We ran r2SCAN meta-GGA on AlBGa$_2$N$_4$ [#111] and found that its energy of formation is -0.88 eV/atom.

We ran r2SCAN meta-GGA on TiRhAg [C2/c] and found that its energy of formation is -0.36 eV/atom.

When HfIn$_3$N$_4$ [#221] is calculated with GFN1-xTB (tight binding) (remark: without LO-TO splitting), the top optical phonon is 311 cm-1.

We ran HSE06 hybrid DFT on Br$_2$CaCl$_4$Pb$_2$ [#8] (remark: doubtful: it includes the strain energy of another functional's geometry) and found that its energy of mixing from CaPb2Br6 and CaPb2Cl6 in the C2/m structure is -1.231 meV/atom.

We ran DFT (PBEsol) on Cd$_4$Mg$_2$Se$_7$Zn [#160] and found that its bulk modulus is 52 GPa.

We ran SevenNet-l3i5 (machine-learned potential) on AsAuLa [#194] (remark: doubtful: it relaxed to a cell whose proportions differ from the given one's by over 8%) and found that its elastic constant C44 is 22.03 GPa, its Poisson's ratio (Hill average) is 0.335, its longitudinal speed of sound in a polycrystal is 3.329 km/s, its transverse speed of sound in a polycrystal is 1.657 km/s and its elastic Debye temperature is 191.9 K.

We ran r2SCAN meta-GGA on NbTaWMo [Pmmm] (remark: without LO-TO splitting) and found that its top optical phonon is 252 cm-1.

When YCuOTe [P4/nmm] is calculated with DFT (PBEsol), the shear modulus (Hill average) is 34.80 GPa, the Young's modulus (Hill average) is 91.69 GPa, the elastic constant C11 is 170.8 GPa, the elastic constant C12 is 49.37 GPa and the elastic constant C13 is 55.61 GPa.

We ran DFT (PBEsol) on S$_3$Se$_2$TeZn$_6$ [#156] (+0.75% (0001) biaxial strain) and found that its volume is 21.9 Å³/atom.

We ran DFT (PBEsol) on LaLuO$_8$Ta$_2$ [#5] and found that its energy of formation is -3.27 eV/atom.

We ran BEEF-vdW on Ga$_3$Ir$_2$ [#164] and found that its density of states within about 0.2 eV of the Fermi level is 0.564 states/eV per atom, its shear modulus (Hill average) is 45.66 GPa, its Young's modulus (Hill average) is 124.6 GPa, its elastic constant C11 is 215.2 GPa, its elastic constant C12 is 116.7 GPa and its elastic constant C13 is 116.8 GPa.

When Cd4HgS2Se3 [R3m] is calculated with r2SCAN meta-GGA, the hole mass (harmonic mean over directions) is 0.203 m_e.

When AlIn3P2AsSb [P1] (+2% uniaxial strain along [010]) is calculated with r2SCAN meta-GGA, the lowest optical phonon at the zone centre (negative if imaginary) is 61.09 cm⁻¹.

Experiment gives Mn2B (I4/mcm) at ambient pressure a volume of 9.29 Å³/atom (diffraction). We ran PET-OMat-S (machine-learned potential) on Mn$_2$B (dimanganese boride) [#140] (under 8 GPa pressure) and found that its volume is 8.5 Å³/atom.

When ZrTe (zirconium monotelluride) [#187] is calculated with CHGNet 0.3.0 (machine-learned potential) (remark: doubtful: it relaxed to a cell whose proportions differ from the given one's by over 8%; without LO-TO splitting), the top optical phonon is 153 cm-1.

We ran r2SCAN meta-GGA on Li$_2$MgSe$_4$Ti [#10] (cell parameters taken from Li$_2$MgZrSe$_4$) (remark: without LO-TO splitting) and found that its top optical phonon is 310 cm-1.

We ran HISS+SOC on HfTaIn4 [P4/mmm] and found that its volume is 22.1 Å³/atom.

When C$_5$Nb$_2$TiW$_2$ [#156] is calculated with PET-OMat-S (machine-learned potential), the bulk modulus is 292 GPa.

We ran HSE06 hybrid DFT on InMgSc$_2$ [#225] and found that its volume is 22.3 Å³/atom.

We ran r2SCAN meta-GGA on B$_4$NbV [#47] (SL with (m, n) = (1, 1)) and found that its energy of formation is -0.73 eV/atom.

We ran mBEEF on A15 vanadium-gallium and found that its energy of formation is -0.23 eV/atom.

When Al4SnAs2Se [I-42m] is calculated with PET-MAD-S 1.6 (machine-learned potential), the elastic constant C44 is 43.94 GPa, the highest zone-centre vibration of the computed cell is 367.6 cm⁻¹, the Poisson's ratio (Hill average) is 0.262, the longitudinal speed of sound in a polycrystal is 5.242 km/s, the transverse speed of sound in a polycrystal is 2.979 km/s and the elastic Debye temperature is 338.4 K.

In experiments on LiNbO3 (R3c), a = 5.148, c = 13.863 Å (hexagonal axes) and the density is 4.7 g/cm³ (point group 3m, single crystal). We ran r2SCAN meta-GGA on ferroelectric LiNbO3 [R3c] and found that its lattice constant a is 5.132 Å, its lattice constant c is 13.88 Å, its density is 4.651 g/cm³, its mean distance to the nearest neighbour is 1.913 Å, its shortest distance from Li to its first shell of neighbours is 2.047 Å and its longest distance from Li to its first shell of neighbours is 2.235 Å.

We ran r2SCAN meta-GGA on CNTiW [#160] (under 7.5 GPa pressure) and found that its lowest optical phonon at the zone centre (negative if imaginary) is 180.5 cm⁻¹.

We ran DFT (PBEsol) on BiBrCdS$_2$ [#12] and found that its energy of formation is -0.65 eV/atom.

We ran LAK on AgTi [#67] (cell parameters taken from MgTi) and found that its density of states within about 0.2 eV of the Fermi level is 0.780 states/eV per atom and its mean Fermi velocity is 2.612 10⁵ m/s.

When As$_3$BiMg$_2$Sn$_4$ [#8] is calculated with DFT (PBEsol), the mean distance from As to its 6 nearest neighbours is 2.899 Å and the mean distance from Bi to its 6 nearest neighbours is 3.139 Å.

We ran PBEsol+D3(BJ) on BrCa$_4$Cl$_3$Se$_2$ [#8] (remark: doubtful: it includes the strain energy of another functional's geometry) and found that its energy of formation is -2.32 eV/atom.

When Ra2ZnTeO6 [Fm-3m] is calculated with HSE06 hybrid DFT, the Poisson's ratio (Hill average) is 0.358.

We ran DFT (PBEsol) on zinc blende cobalt mononitride (uniaxial [110] strain of -3%) (remark: without LO-TO splitting) and found that its top optical phonon is 652 cm-1.

We ran DFT (PBEsol) on CdMgSeTe [#24] and found that its hole mass (harmonic mean over directions) is 0.305 m_e, its shear modulus (Hill average) is 13.62 GPa, its Young's modulus (Hill average) is 37.01 GPa, its Poisson's ratio (Hill average) is 0.358 and its longitudinal speed of sound in a polycrystal is 3.622 km/s.

When AuAgBaF6 [C2] is calculated with DFT (PBEsol) (remark: without LO-TO splitting), the top optical phonon is 589 cm-1.